BaSe2 in C2/c was studied in r²SCAN+rVV10, where its cell volume per atom equals 33.0 Å³/atom. In the lab, BaSe2 (C2/c) shows a volume of 33.10 Å³/atom (diffraction).